DFT results

With PET-MAD-S 1.6+D3(BJ) (machine-learned potential), we obtain for Bi2Sb2STe2Se3 [Cm] a shear sound speed (polycrystalline) of 1.625 km s⁻¹ and a Debye temperature derived from elastic moduli of 174.3 K.
Calculations on a neutral missing zinc atom in ZnSiN2 [R3m] (28-atom cell) with PBE (remark: doubtful: the moment doesn't fit the electron count, so bands are partly filled on this k-mesh) yield a net spin magnetic moment per cell of 0.999 μB and a largest local spin magnetic moment μ_spin of 0.168 μB.
Calculations on chalcostibite CuSbS2(100) (6.0 Å film) with r2SCAN yield a theoretical band gap Eg of 0.3 eV. Experimentally, bulk CuSbS2 (Pnma) has a band gap of 1.5 eV (approximate).
Calculations on L11 PtCo [R-3m] with SevenNet-0 (machine-learned potential) yield a V/N of 14 Å3/atom. When PtCo (P4/mmm) is measured, the volume is 13.34 Å³/atom (diffraction).
With PET-OMat-S (machine-learned potential), we obtain for the (11-20) surface of BaHfN2 [R3m] (7.3 Å film) a surface energy γ of 0.7 J/m^2.
With optB88-vdW, we obtain for a sheet of MoWSe4 [C2/m] (2 layers) an electron affinity χ of 4.0 eV.
Calculations on Al3Ga5InSb3As6 [P31m] with PET-OMAD-S (machine-learned potential) yield a Hill-averaged shear modulus GH of 30.51 GPa, a VRH Young's modulus of 77.78 GPa, a largest normal-mode wavenumber at the simulation cell's Brillouin-zone center of 322.7 1/cm and an energy of mixing ΔE_mix (reference states: Ga2AlSbAs2 and In2AlSbAs2, both in space group P3m1) of -5.875 meV atom⁻¹.
Calculations on H4PF [P6_3mc] with PBE+D3 yield a theoretical width of the largest electronic gap close to EF of 5.237 eV and a theoretical gap between the highest occupied and lowest unoccupied levels of 5.237 eV.
With HSE06@PBE, we obtain for a sheet of orthorhombic GeSe (1 layer) a theoretical band gap Eg of 1.6 eV. In the lab, GeSe (Pnma) shows a band gap of 1.26 eV (nanostructure, 4 layers, diffuse reflectance).
Calculations on a hafnium dopant on a vanadium site in VF3 [R-3c] (12.5% Hf) with BLYP (remark: doubtful) yield an average DOS within approximately ±0.4 eV of the Fermi level of 0.522 states/eV per atom and a degree of spin polarisation around EF of 100 %.
With PBEsol, we obtain for the (010) surface of TaNbP2 [Pc] (18.7 Å film) a vacuum work function of 4.0 eV.
Calculations on GaAgAsBr(010) [Cc] (4.2 Å film) with PBEsol yield an electron affinity χ of 3.5 eV.
Calculations on A15 GaNb3 [Pm-3n] with PBEsol yield an average DOS within approximately ±0.4 eV of the Fermi level of 1.294 states/eV per atom.
Calculations on D022-Ga3Ti(100) (5.7 Å film) with SCAN (remark: doubtful: it includes the strain energy of another functional's geometry) yield a surface energy γ of 1.7 J/m^2.
Calculations on the (11-20) surface of Zn2STe [P3m1] (6.1 Å film) with PBE yield a valence band maximum below the vacuum level of 5.6 eV.
Calculations on In5As3Sb2(100) [I-4m2] (8.9 Å film) with HSE06 yield an electron affinity χ of 3.8 eV.
With GLLB-SC, we obtain for ZnCdTe2(11-20) [P3m1] (4.4 Å film) a theoretical band gap Eg of 4.2 eV.
Calculations on the (100) surface of YMnAl [P4/nmm] (4.2 Å film) with r2SCAN (remark: doubtful) yield an average DOS within approximately ±0.2 eV of the Fermi level of 0.738 states/eV per atom.
Calculations on a neutral H interstitial in Pt [Fm-3m] (27-atom cell, from the pure elements) with PBEsol (remark: doubtful) yield an energy of formation of 0.5 eV.
With r2SCAN+D3(BJ), we obtain for a bromine dopant on a tellurium site in Hf2SSe2Te [P3m1] (25% Br) an a of 3.747 Å, a lattice parameter c of 12.57 Å, a mean dopant-site bond length (CN = 3) of 2.769 Å and a volume change per atom of -1.241 %.
Calculations on demicheleite-(Br) (BiSBr) [Pnma] with LDA (remark: doubtful: it includes the strain energy of another functional's geometry) yield a ΔHf of -0.8 eV atom⁻¹. In the lab, it shows a formation enthalpy of -0.581 eV per atom (give or take 0.02, at 298 K, from decomposition pressures).
Calculations on a neutral N vacancy (site 3 of 4) in WMoN2 [P3m1] (32-atom cell) with PBE yield a mean outward displacement of first-shell atoms from the defect site of -0.020 Å and a greatest distance moved by any host atom of 0.077 Å.
Calculations on InBr [Cmcm] with LDA yield a mh* (harmonic average over directions) of 0.213 m_0.
Calculations on beta-RuP4(001) [P-1] (11.7 Å film) with PBE yield a surface energy γ of 1.4 J/m^2.
Calculations on a sheet of rhombohedral MoS2 (2 layers) with r2SCAN+rVV10 (remark: doubtful) yield an electron affinity χ of 4.2 eV. Experiment gives MoS2 (P63/mmc) an electron affinity of 4 eV.
Calculations on beta-SbO2(001) (6.5 Å film) with WC yield a vacuum work function of 5.0 eV.
With PBE, we obtain for the (100) surface of CaFe2PAs [I4mm] (3.8 Å film) (remark: doubtful) a vacuum work function of 3.9 eV.
Calculations on PbZnNP(11-20) [P3m1] (7.5 Å film) with PBE+D3(BJ) yield an average DOS within approximately ±0.2 eV of the Fermi level of 0.169 states/eV per atom.
Calculations on Mo2Ti2CN3(100) [Imm2] (5.7 Å film) with LDA (remark: doubtful: it includes the strain energy of another functional's geometry) yield a surface energy γ of 2.9 J/m^2.
With HSE06, we obtain for a sheet of SnSSe (remark: doubtful) a valence band maximum below the vacuum level of 6.8 eV.
With PBE0@PBE, we obtain for AlGa4As5(010) [Cm] (4.1 Å film) a valence band maximum below the vacuum level of 6.1 eV.
Calculations on In substituting for Ge (site 2 of 2) in Ge3SiO8 [C2] (1 in 6) with PBEsol yield a net spin magnetic moment per cell of 1 μB and a largest local spin magnetic moment μ_spin of 0.203 μB.